PBE0@PBE run on AlGa₂N₃ [Cc], (001) biaxial strain, ε = -3% finished: calculated direct band gap = 4.484 eV; vs lab value: AlGa2N3 (alloy, P63mc): band gap = 4.09 eV (film, photoluminescence peak)
SCAN run on AlScN₂ [I4₁/amd] finished: calculated direct band gap = 1.551 eV
HSEsol run on zinc germanium dinitride [R3m] finished: calculated direct band gap = 0.479 eV; vs lab value: ZnGeN2 (Pna21): band gap = 3.4 eV (direct)
PBEsol run on In₂SeS, nanosheet finished: calculated direct band gap = 1.581 eV
HSE06@PBE run on Mo₃WSe₂Te₆ [P3m1], (0001) biaxial strain, ε = +3% finished: calculated direct band gap = 1.008 eV
r²SCAN+D3(BJ)-ATM run on ZrHf₂SiO₈ [R3m] finished: calculated direct band gap = 2.920 eV
PW91 run on lutetium oxide fluoride [R-3m] finished: calculated direct band gap = 3.640 eV
LDA run on InScGa₂N₄ [P2/m] finished: calculated direct band gap = 0.856 eV
WC run on GaAlB2N4 [Cm], +1.5% uniaxial strain along [001] finished: calculated direct band gap = 3.832 eV
LDA run on Cd₂SSe [P3m1], under uniaxial strain of +1.5% in the [0001] direction, other dimensions fixed finished: calculated direct band gap = 0.341 eV
GLLB-SC run on WMoSSe₃ [P3m1], -1.5% uniaxial strain parallel to [0001] finished: calculated direct band gap = 1.192 eV
HSE06@PBE run on Zn₂Cd₂S₃Se [P3m1] finished: calculated direct band gap = 2.276 eV
HSE06 run on scandium orthoniobate [P-4m2], pressurized to 12 GPa finished: calculated direct band gap = 3.735 eV; vs lab value: ScNbO4 (P2/c): optical gap = 4.8 eV (from a fit with excitons, not a Tauc plot, at room temperature, by diffuse reflectance, on a powder)
SCAN run on TiZrBa₂O₆ [Fm-3m], (001) biaxial strain, ε = +0.5% finished: calculated direct band gap = 2.783 eV
GW (G0W0@PBEsol) run on alpha-germanium monoselenide finished: calculated direct band gap = 1.174 eV; vs lab value: smallest direct gap = 1.15 eV (single crystal, room-temperature absorption)
HSE06@PBE run on InGaAlP3 [Cm], -3% uniaxial strain along [010] finished: calculated direct band gap = 2.172 eV
GW (G0W0@PBE) run on GaBP₂ [R3m], +1% uniaxial strain parallel to [0001] finished: calculated direct band gap = 2.065 eV
HSE06@PBE run on Pt₂Hf₂Se₃S₅, nanosheet, +1.5% in-plane biaxial strain finished: calculated direct band gap = 2.116 eV
PBE run on Hf₃GeO₈ [Amm2], lattice parameters set to Hf₃ZrO₈ values finished: calculated direct band gap = 1.927 eV
GW (G0W0@PBE) run on aluminum oxide chloride [Pmmn] finished: calculated direct band gap = 8.731 eV
HSE06@PBE run on AlGa₆InN₈ [Cm], -3% uniaxial strain parallel to [100] finished: calculated direct band gap = 2.939 eV
MS2 run on Ga₃InO₆ [R3], (0001) biaxial strain, ε = +3% finished: calculated direct band gap = 2.240 eV; vs lab value: In0.5Ga1.5O3 (alloy, monoclinic beta-Ga2O3 type (dominant), C2/m): band gap = 4.55 eV (film)
TPSS run on Sn₂GeSe₆, nanosheet finished: calculated direct band gap = 0.916 eV
WC run on InNbO4 [Cmmm] finished: calculated direct band gap = 1.971 eV